Calculated properties

barium iodide (BaI$_{2}$) (Pnma) | GGA-PBEsol (remark: doubtful) | hole mass (harmonic mean over directions) 0.700 m_e
Ta$_{3}$Hf$_{2}$CrSb$_{2}$ (Pm) | SevenNet-0 (machine-learned potential) | bulk modulus 156 GPa
ScMn6Ge6 (P6/mmm) | GGA-PBE | magnetic moment 0.89 μB per atom
Zr$_{3}$N (R$\bar{3}$c), -1.5% biaxial strain in the (0001) plane | PET-OMAD-S (machine-learned potential) | volume 17.2 Å³ per atom
BiAlO3 (Pmm2), at 3 GPa | GGA-PBE | lattice constant a 3.009 Å | lattice constant b 3.944 Å | lattice constant c 5.214 Å | density 7.621 g/cm³ | mean distance to the nearest neighbour 2.006 Å | shortest distance from O to its first shell of neighbours 1.896 Å; vs measured: BiAlO3 (perovskite, R3c) at ambient pressure: density 8.201 g/cm³ (from unit-cell volume)
altaite (lead telluride) | GGA-PBE | volume 35.2 Å³ per atom; vs measured: volume 33.90 Å³/atom (diffraction)
ZrTiVSi3 (Amm2), +0.75% shear strain between [001] and [010] | GGA-PBE | calculated band gap 0.00 eV
MnGa4 (Im-3m), +3.6% biaxial strain in the (001) plane | GGA-PBE | volume 18.6 Å³ per atom